SevenNet-l3i5 (machine-learned potential) run on Sn2Si3C4Ge (Cm, No. 8), under biaxial strain of +1% in the (001) plane finished: volume = 14.9 Å^3/atom
GGA-PBEsol run on silver tantalate (R-3c, No. 167), uniaxially strained by +0.75% along [0001] finished: m_h* (harmonic average over directions) = 1.605 m₀, ΔE vs. the undeformed cell = 0.304 meV per atom, stress along the uniaxial loading direction (positive for tension) = 1.210 GPa
PET-OMAD-S (machine-learned potential) run on InAlPAs (P3m1), -1.6% biaxial strain in the (0001) plane finished: volume = 23.5 Å^3/atom
DFT-LDA run on PtPdGeSi (Pm) (remark: doubtful: it includes the strain energy of another functional's geometry) finished: E_f = -0.56 eV atom⁻¹
GFN1-xTB (tight binding) run on Ge5Si9 (R3m, No. 160), uniaxially strained by +0.75% along [0001] finished: calculated energy band gap = 0.32 eV
GFN1-xTB (tight binding) run on Co4GeSi3 (R3, No. 146), under biaxial strain of -1.5% in the (0001) plane finished: ΔE vs. the undeformed cell = 4.306 meV per atom, mean biaxial stress (tension positive) = -4.139 GPa
DFT-LDA run on beta-germanium nitride, starting from the P63 structure finished: volume = 11.9 Å^3/atom
SevenNet-0 (machine-learned potential) run on RbNb2O5 (Cmmm, No. 65) finished: volume = 13.4 Å^3/atom
PBEsol+D3(BJ) run on Cd3BeSe3Te (P3m1, No. 156) finished: calculated minimum vertical band gap = 0.864 eV
r2SCAN meta-GGA run on HfTiB4 (P6/mmm, No. 191), uniaxially strained by +3.6% along [0001] finished: lattice parameter a = 3.066 Å, unit cell dimension c = 6.950 Å, crystal density = 7.910 g/cc, average nearest-neighbour interatomic distance = 2.007 Å, shortest B nearest-neighbour distance = 1.770 Å, maximum first-shell bond length around boron = 1.770 Å
GGA-PBE run on lithium bromide (P63/mmc, No. 194) finished: volume = 20.8 Å^3/atom [experiment: LiBr (Fm-3m): volume 20.81 Å³/atom (diffraction)]
GGA-PBE run on Sc3InAlN5 (Cm), +1.2% biaxial strain in the (100) plane finished: m_h* (harmonic average over directions) = 0.478 m₀, ΔE vs. the undeformed cell = 3.907 meV per atom, mean biaxial stress (tension positive) = 4.730 GPa